DFT results

Ge2Si3C3Sn2 (P3m1) by MACE-MPA-0 (machine-learned potential) -> bulk modulus 103 GPa
monoclinic SnGe$_3$Si$_2$N$_8$ (No. 6) by SevenNet-0 (machine-learned potential) -> bulk modulus 147 GPa
MoO3 (Pm-3m) by PET-MAD-S 1.6 (machine-learned potential) -> bulk modulus 211 GPa
tetragonal SrWO$_4$ (No. 141) by PET-MAD-S 1.6 (machine-learned potential) -> bulk modulus 68 GPa [experimental value: SrWO4 (scheelite, I41/a): bulk modulus = 63 GPa (powder, ADXRD in diamond-anvil cell)]
Ga3PAs2 (P3m1) by PBE -> bulk modulus 66 GPa
trigonal NbVC (No. 156) by PET-OMat-S (machine-learned potential) -> bulk modulus 207 GPa
monoclinic Cs$_5$RbI$_6$ (No. 10) by PBE -> bulk modulus 10 GPa
tetragonal GaAlBi$_2$ (No. 115) by r2SCAN+rVV10 -> bulk modulus 46 GPa
cubic MnPtAs (No. 216) by PET-OMat-S (machine-learned potential) -> bulk modulus 113 GPa
hexagonal Pb$_3$SeTe$_2$ (No. 187) by rev-vdW-DF2 -> bulk modulus 40 GPa
SnGeO3 (Cm) by MACE-MPA-0 (machine-learned potential) -> bulk modulus 43 GPa
rhombohedral Ga$_5$NP$_2$As$_2$ (No. 160) by PET-MAD-S 1.6 (machine-learned potential) -> bulk modulus 83 GPa
PbSi3C4 (Amm2) by PET-MAD-S 1.6 (machine-learned potential) -> bulk modulus 169 GPa
tetragonal MnFePt$_6$ (No. 123) by PET-OMat-S (machine-learned potential) -> bulk modulus 194 GPa
CdHgZn2S4 (P1), P1 order with 58% unlike pairs by PET-OMat-S (machine-learned potential) -> bulk modulus 59 GPa
tetragonal WCo$_7$ (No. 123) by SevenNet-l3i5 (machine-learned potential) -> bulk modulus 214 GPa
rhombohedral AlIn$_3$O$_6$ (No. 146) by SevenNet-0 (machine-learned potential) -> bulk modulus 160 GPa
tetragonal KCuCl$_2$ (No. 123) by SevenNet-l3i5 (machine-learned potential) -> bulk modulus 27 GPa
trigonal YLuO$_3$ (No. 156) by PBE -> bulk modulus 146 GPa
tetragonal Ga$_3$P$_2$Sb (No. 119), on the lattice of Ga3As2Sb by PBEsol -> bulk modulus 47 GPa
face-centered cubic Co by r²SCAN -> bulk modulus 207 GPa [experimental value: bulk modulus = 187 GPa (fcc)]
rhombohedral CoNiCu$_2$ (No. 166) by MACE-MPA-0 (machine-learned potential) -> bulk modulus 165 GPa
trigonal As$_2$Te$_2$ClI (No. 156) by PET-OMAD-S+D3(BJ) (machine-learned potential) -> bulk modulus 37 GPa
tetragonal YHF$_2$ (No. 123) by SevenNet-l3i5 (machine-learned potential) -> bulk modulus 74 GPa
orthorhombic Co$_2$PtPdNi$_4$ (No. 47) by EAM (force field) -> bulk modulus 187 GPa
monoclinic Sc$_3$Zn$_2$InO$_8$ (No. 8) by MACE-MPA-0 (machine-learned potential) -> bulk modulus 140 GPa
monoclinic GaAlPSb (No. 8) by PET-MAD-S 1.6 (machine-learned potential) -> bulk modulus 64 GPa
B1 InN, on the lattice of HfN by PET-OMat-S (machine-learned potential) -> bulk modulus 253 GPa [experimental value: InN (rock-salt, Fm-3m): bulk modulus = 163 GPa (high-pressure phase, zero-pressure value, energy-dispersive XRD)]
rhombohedral HfMoCN (No. 160) by MACE-MPA-0 (machine-learned potential) -> bulk modulus 242 GPa
trigonal Sn$_3$S$_4$Se$_2$ (No. 156) by PET-MAD-S 1.6+D3(BJ) (machine-learned potential) -> bulk modulus 39 GPa
monoclinic Ge$_3$Si$_3$N$_8$ (No. 5) by PET-OMat-S (machine-learned potential) -> bulk modulus 216 GPa
monoclinic Li$_2$IrO$_3$ (No. 12) by PET-OMat-S (machine-learned potential) -> bulk modulus 45 GPa